Measurements on LaCuOSe (P4/nmm) find a band gap of 2.8 eV (direct). HSE gives LaCuOSe (P4/nmm) a calculated E_g of 2.69 eV. LDA predicts that Cd5Au (P-62m) has a calculated E_g of 0.00 eV. r2SCAN+D3(BJ) predicts that GaCu2Mg (P4/mmm) has a calculated E_g of 0.00 eV. rev-vdW-DF2 gives GaIr2Mn (Fm-3m) a calculated E_g of 0.00 eV. M06-SX gives InAgHg2Se4 (I-42m) a calculated E_g of 0.49 eV. HLE16 predicts that Be2Cd3Se2Te3 (R3m) has a calculated E_g of 1.49 eV. optB88-vdW gives CoTeI (Pmmn) a calculated E_g of 0.00 eV. r²SCAN predicts that TiNb2SiC4 (P3m1) (applied [1-100]–[0001] shear of +1.5%) has a calculated E_g of 0.00 eV. HSE gives Al2GaZnAg (I4mm) a calculated E_g of 0.00 eV. In experiments on SrS2 (C2/c), the band gap is 2.47 eV (nanostructure, diffuse reflectance). rMS-RPBEl predicts that SrS2 (I4/mcm) has a calculated E_g of 1.84 eV. r2SCAN+D4 predicts that H3SBr (R3m) (under uniaxial strain of +3% in the [1-100] direction) has a calculated E_g of 4.75 eV. Experiment gives ZrSe2 (P-3m1) a band gap of 1.2 eV. LDA gives 1T-ZrSe2 (P-3m1) a calculated E_g of 0.15 eV. HSE gives Ag2CuAsS4 (I-4) a calculated E_g of 1.55 eV. LAK predicts that PtAg (Pm-3m) has a calculated E_g of 0.00 eV. When NbBiBa2O6 (double perovskite, R-3) is measured, the band gap is 2.8 eV (film, 300 K, UV-vis-NIR absorption). GW (G0W0@r2SCAN) predicts that NbBiBa2O6 (C2/m) (under uniaxial strain of +0.8% in the [001] direction) has a calculated E_g of 2.96 eV. AM05 predicts that Nb2Ta2CN (P3m1) (biaxial ε_∥ = -2%, (11-20) plane) has a calculated E_g of 0.00 eV. GGA-PBEsol predicts that NaScCuAgCl6 (R3) has a calculated E_g of 2.01 eV. r²SCAN predicts that Au4Ru4MoTa3 (Imm2) has a calculated E_g of 0.00 eV. r2SCAN+D4 gives CaAl2Te4 (P4/nbm) a calculated E_g of 1.73 eV. HISS predicts that VMgO3 (Cmcm) (biaxial ε_∥ = +0.8%, (100) plane) has a calculated E_g of 5.38 eV. PBEsol+D3(BJ) predicts that Ag2SiSe3 (P21/c) (under uniaxial strain of -2.4% in the [010] direction) has a calculated E_g of 0.61 eV. optB88-vdW predicts that AlBiS2 (C2/c) has a calculated E_g of 0.00 eV. r2SCAN+SOC gives RhIr2V (P4/mmm) (biaxial ε_∥ = -1%, (110) plane) a calculated E_g of 0.00 eV. HSE gives MgTe2 (Pnnm) a calculated E_g of 1.44 eV.